First-principles data

MgZn$_{4}$S$_{5}$ (Pmn2$_{1}$), ion: Mn2+ | a hybrid's calculation of manganese's light (HSE06 ΔSCF on r²SCAN+U's structure, scaled to measurement) | energy of Mn²⁺'s emission: 1.8 eV
NiGa (P6/mmm) | DFT (r2SCAN) | bulk modulus: 147 GPa
Pd$_{2}$Cu$_{12}$AgAu$_{9}$ (P4mm), (0 0 1) surface plane, slab: large | RPBE | adsorption energy of O by RPBE: 2.66 eV | adsorption energy of OOH by RPBE: 4.31 eV | adsorption energy of O less that of OOH by RPBE: -1.65 eV
PaPt2In (Amm2) | DFT (r2SCAN) | calculated band gap: 0.0 eV
NaCrMo$_{2}$O$_{8}$ (C2/c) | r²SCAN+U | overpotential of oxygen evolution: 0.60 V | free energy of the step from OH to O: 1.28 eV | free energy of adsorbed OH: 0.83 eV | distance from 1.6 eV of the free energy of the step from OH to O: 0.32 eV
LaBi7Se12 (P21/m) | r²SCAN+rVV10 | density: 7.51 g/cm³ | energy above competing phases: 22 meV/atom | cohesive energy: 3.38 eV/atom
CsSr$_{3}$Mg$_{7}$Al$_{9}$N$_{16}$ (P1) | hybrid DFT (HSE06) | calculated least direct gap: 3.96 eV
pyrochlore Lu2V2O7 (Fd-3m) | DFT (r2SCAN) | formation energy: -3.2 eV per atom
ScSbSe$_{3}$ (Fdd2) | r²SCAN+rVV10 | shear modulus: 20 GPa | Young's modulus: 48 GPa
Zr$_{3}$O$_{3}$N$_{2}$ (Cmc2$_{1}$) | DFT (r2SCAN) | bulk modulus: 193 GPa
CsHf$_{3}$B$_{9}$ (P6/mmm) | DFT (r2SCAN) | formation energy: -0.5 eV per atom
K2NaSc4Cu5Sn5 (No. 156) | r²SCAN+rVV10 | density: 4.54 g/cm³ | energy above competing phases: 58 meV/atom | cohesive energy: 3.83 eV/atom | states at Fermi level: 0.36 per eV per atom
Mg$_{3}$Al$_{2}$O$_{6}$ (R$\bar{3}$m) | DFT (r2SCAN) | density: 3.36 g/cm³ | energy above competing phases: 109 meV/atom | cohesive energy: 5.71 eV/atom
Ta$_{4}$Sb$_{7}$Se$_{17}$ (P3) | r²SCAN+D4 | bulk modulus: 35 GPa
Ba2ZnP2 (Ibam), (100) surface | DFT (r2SCAN) | ionization energy: 2.6 eV
TiCoCu$_{2}$ (Pmmn), (2 0 1) surface plane | DFT (r2SCAN) | surface energy: 2.0 J/m²